1. NbO₂ [I4₁/amd, No. 141], -1.5% (001) biaxial strain: LDA theoretical bandgap 0.00 eV [experiment: unstrained NbO2 (I41/a): band gap 0.88 eV]
2. TaCsAs₂O₈ [C2/m, No. 12], -0.5% (010) biaxial strain: HSE06 theoretical bandgap 5.03 eV
3. PbS [P6₃mc, No. 186], -2% (0001) biaxial strain: LDA theoretical bandgap 0.34 eV [experiment: unstrained PbS (Fm-3m): band gap 0.4 eV (bulk)]
4. GaRu₂Sc₃ [P4/mmm, No. 123], +2% (001) biaxial strain: HSE06 theoretical bandgap 0.00 eV
5. SnCuCl₃ [Pm, No. 6]: evGW0@r²SCAN theoretical bandgap 3.21 eV
6. ordered CsInAs₀.₇₅P₀.₂₅ [P1, No. 1]: r²SCAN+SOC theoretical bandgap 0.72 eV
7. TaMnSe₃ [P2₁/m, No. 11], pressurized to 4 GPa: rMS-RPBEl theoretical bandgap 0.00 eV
8. ordered PbCdS₁.₅Te₀.₅ [Amm2, No. 38]: SG4 theoretical bandgap 0.82 eV
9. SnCuYS₃ [P2₁/m, No. 11], +1.5% (001) biaxial strain: HSE06 theoretical bandgap 2.10 eV
10. TiTaCo3Ag [R3m]: HSE06 theoretical bandgap 0.00 eV
11. Gd2S3-type Y₂O₃, +0.8% (001) biaxial strain: HSE06 theoretical bandgap 4.28 eV [experiment: unstrained Y2O3 (cubic, Ia-3): band gap 5.6 eV]
12. GaAl₆P₄As₃ [R3m, No. 160], -1.6% (0001) biaxial strain: SCAN+rVV10 theoretical bandgap 1.15 eV
13. La2YIn3S6 [C2/m]: HSE12 theoretical bandgap 2.16 eV
14. In₂BaO₄ [P2₁/m, No. 11], -0.8% (100) biaxial strain: MS-B86bl theoretical bandgap 2.61 eV [experiment: unstrained In2BaO4 (monoclinic, P21/c): band gap 2.8 eV (powder, diffuse reflectance)]
15. O [P4₂/mnm, No. 136]: PBEsol+D3 theoretical bandgap 1.32 eV
16. FeLaCN [P4/nmm, No. 129], pressurized to 5 GPa: PBEsol+DMFT theoretical bandgap 0.00 eV
17. Pb4GeTe5 [I4]: optB88-vdW theoretical bandgap 0.93 eV
18. ZnAu₅Ag₄ [P2/m, No. 10]: HSEsol theoretical bandgap 0.00 eV
19. SnMn₂ZnO₆ [R3, No. 146], spins antiparallel between neighbouring (0001) planes: HSE06 theoretical bandgap 2.18 eV
20. monoclinic Sc₂O₃, pressurized to 1.5 GPa: HSE12s theoretical bandgap 5.65 eV [experiment: Sc2O3 (Ia-3) at ambient pressure: band gap 5.7 eV]
21. NaLaNiCuAs2 [P-6m2], +1.6% biaxial strain in the (0001) plane: HSE06 theoretical bandgap 0.00 eV
22. MoPtCo [Cmmm]: HISS+SOC theoretical bandgap 0.00 eV
23. Cu₂NiFe [P4mm, No. 99]: optPBE-vdW theoretical bandgap 0.00 eV
24. GaCuSiSe₄ [Ama2, No. 40]: r²SCAN theoretical bandgap 0.00 eV